DFT results

With r2SCAN+rVV10, we obtain for ordered Ge₀.₂₅Si₀.₇₅C (100) in I-42m, #121 an ionization energy of 5.64 eV.
With r2SCAN+rVV10, we obtain for the (100) surface of ScOF in C2/m an ionization energy of 7.92 eV.
With r²SCAN, we obtain for the (100) surface of TaZn2P3 in Cmc21 an ionization energy of 5.82 eV.
Calculations on GaCuSi₂O₆ (11-1) in C2/c, #15 with r²SCAN yield an ionization energy of 5.84 eV.
Calculations on the (111) surface of Rb3NbO4 in Pnma with r²SCAN yield an ionization energy of 4.10 eV.
With r²SCAN, we obtain for anosovite-type tantalum(V) nitride (110) an ionization energy of 5.71 eV. When Ta3N5 (orthorhombic, Cmcm) is measured, the ionisation energy is 6.2 eV (nanostructure, UPS).
Calculations on HfCuKS₃ (010) in Cmcm, #63 with r2SCAN+rVV10 yield an ionization energy of 2.02 eV.
With r²SCAN, we obtain for SnSc₂MgN₄ (100) in I4/mmm, #139 an ionization energy of 4.22 eV.
With r²SCAN, we obtain for TaCa₂N₃ (010) in C2/c, #15 an ionization energy of 2.87 eV.
Calculations on TiHf₂O₃N₂ (110) in Cmc2₁, #36 with r²SCAN yield an ionization energy of 5.86 eV.
Calculations on lanthanum tantalate (010) in Cmc2₁, #36 with r²SCAN yield an ionization energy of 6.52 eV.
With r²SCAN, we obtain for Ge₂Sb₂O₉ (110) in C2/c, #15 an ionization energy of 7.54 eV.
With r²SCAN, we obtain for Cd₃Ba₂O₅ (103) in Immm, #71 an ionization energy of 2.79 eV.
Calculations on actinium iodide (001) in P2₁/m, #11 with r2SCAN+rVV10 yield an ionization energy of 6.61 eV.
With r²SCAN, we obtain for sulvanite-type copper vanadium telluride (100) an ionization energy of 4.40 eV.
With r²SCAN, we obtain for ferric oxide (110) in Pbcn, #60 an ionization energy of 7.02 eV. As measured, Fe2O3 (hematite (alpha, corundum type), R-3c) has an ionisation energy of 6.6 eV (film, photoelectron spectroscopy).
Calculations on the (102) surface of MoTeO6 in P21 with r2SCAN+U yield an ionization energy of 8.41 eV.
With r²SCAN, we obtain for the (20-1) surface of NaBiSiO5 in C2/c an ionization energy of 5.76 eV.
With r²SCAN, we obtain for ramsdellite titanium dioxide (001) an ionization energy of 7.89 eV. Measurements on TiO2 (P42/mnm) find an ionisation energy of 7.36 eV (single crystal, (001) face, photoelectron spectroscopy).
With r²SCAN, we obtain for WTaY₅O₁₂ (01-1) in P-1, #2 an ionization energy of 4.10 eV.
Calculations on Sn₃PdPb₂O₁₂ (010) in Cmmm, #65 with r2SCAN+rVV10 yield an ionization energy of 7.48 eV.
Calculations on the (120) surface of Cu7ZnTa7TcN16 in C2/m with r²SCAN yield an ionization energy of 4.22 eV.
With r²SCAN, we obtain for Th₅N₆H₂ (0001) in R-3m, #166 an ionization energy of 4.27 eV.
Calculations on the (111) surface of Sr3AlN3 in C2/m with r2SCAN+rVV10 yield an ionization energy of 2.47 eV.
Calculations on BaSrC₂N₄ (10-14) in R-3m, #166 with r²SCAN yield an ionization energy of 4.31 eV.
Calculations on boron sulfide (010) in Cc, #9 with r²SCAN yield an ionization energy of 6.10 eV.
With r²SCAN, we obtain for RuAl₃O₆ (10-11) in R-3c, #167 an ionization energy of 4.93 eV.
With r²SCAN, we obtain for β-yttrium disilicate (110) an ionization energy of 6.51 eV.
Calculations on CuSr₂LiAs₂ (001) in Pmmn, #59 with r2SCAN+rVV10 yield an ionization energy of 2.47 eV.
Calculations on the (10-11) surface of TaNb3O6 in R-3 with r²SCAN yield an ionization energy of 4.46 eV.
With r²SCAN, we obtain for the (10-1) surface of moganite (SiO2) in C2/c an ionization energy of 7.58 eV. Experimentally, SiO2 (amorphous) has an ionisation energy of 9.4 eV.
With r2SCAN+rVV10, we obtain for Tl₃K₅O (011) in Immm, #71 an ionization energy of 2.32 eV.